Computed values

WCr3O12 [Pm] was studied in r²SCAN+rVV10, where its mean electron effective mass equals 1.99 m_e.

Within rSCAN, MoSi [Cmmm, orthorhombic] is found to have a density of states within about 0.2 eV of the Fermi level of 0.650 states/eV per atom.

Within HSE06@PBE, Na5LiF6 [C2/m, monoclinic] (-0.5% [100] uniaxial strain) is found to have a calculated band gap of 8.49 eV.

Within DFT (LDA), Ga6PAs3Sb2 [Pmm2] is found to have a formation energy of -0.23 eV/atom.

Within DFT (r2SCAN), In3GaAl4O12 [R3, rhombohedral] is found to have a hole mass (harmonic mean over directions) of 2.708 m_e.

In experiments on GeTe (distorted rock salt, R3m), the band gap is 0.6 eV. β-GeTe was studied in DFT (r2SCAN), where its calculated band gap equals 0.15 eV.

Within DFT-PBEsol, ZrTiO4 [Pmn2_1, orthorhombic] is found to have a mean electron effective mass of 0.93 m_e.

MgScGaC2 [P-4m2, tetragonal] was studied in DFT-PBEsol, where its calculated smallest direct gap equals 0.146 eV.

TaNbCN [P3m1, trigonal] (-3.6% equibiaxial strain in (10-10)) was studied in optB86b-vdW, where its density of states within about 0.2 eV of the Fermi level equals 0.575 states/eV per atom, its mean Fermi velocity equals 4.081 10⁵ m/s, its energy relative to the unstrained cell equals 22.21 meV/atom and its mean in-plane stress, positive in tension equals -6.300 GPa.

Within DFT-PBE, CSiO4 [P-3m1, trigonal] is found to have a volume of 14.0 Å³/atom.

Ga4TeSe2S [R3m, rhombohedral] was studied in PBE+D3(BJ), where its volume equals 24.9 Å³/atom.

SrCaCr2O4 [I4/mmm] was studied in SevenNet-0 (machine-learned potential) (remark: not the ground state), where its bulk modulus equals 92 GPa.

LiNi2O2F [P4/nmm, tetragonal] was studied in PBE+U, where its calculated gap between filled and empty bands at the mesh's k-points, which can be wider than the band gap (0 if under 0.1 eV) equals 3.52 eV.

WMo3S4Se4 [P3m1] (+2% biaxial strain in the (0001) plane) was studied in r²SCAN+D3(BJ), where its calculated band gap equals 0.26 eV.

Within DFT-PBE, MoSiC2 [P63mc] (-2% biaxial strain in the (0001) plane) is found to have a volume of 11.4 Å³/atom.

Within PBE+U, Gd2Ru2RhAl9 [Cmcm, orthorhombic] is found to have a formation energy of -0.68 eV/atom.

Within DFT (LDA), wurtzite MgSe [P63mc] is found to have a volume of 25.4 Å³/atom.

Zr2Ga3Al3 [P-4m2, tetragonal] was studied in DFT (LDA), where its formation energy equals -0.51 eV/atom.

Cr3Hf2ZrN6 [Amm2, orthorhombic] (at 8 GPa) was studied in DFT-PBEsol, where its volume equals 10.0 Å³/atom.

Mg4GeBr4 [P-43m, cubic] was studied in DFT-PBEsol, where its volume equals 29.0 Å³/atom.

wurtzite AlAs [P6_3mc, hexagonal] ((10-10) in-plane biaxial strain of +3.6%, no out-of-plane cell relaxation) was studied in DFT (r2SCAN), where its energy relative to the unstrained cell equals 31.86 meV/atom and its mean in-plane stress, positive in tension equals 5.739 GPa.

PbAl2SnO6 [P-3m1, trigonal] was studied in MS2, where its density of states within about 0.2 eV of the Fermi level equals 0.108 states/eV per atom.

Mo3Pd [Pm-3m] (on the lattice of Mo3Ni) was studied in DFT-PBEsol (remark: doubtful), where its mean Fermi velocity equals 6.003 10⁵ m/s.

Within DFT-PBE, PbSrHfTiO6 [F-43m, cubic] is found to have a formation energy of -2.85 eV/atom.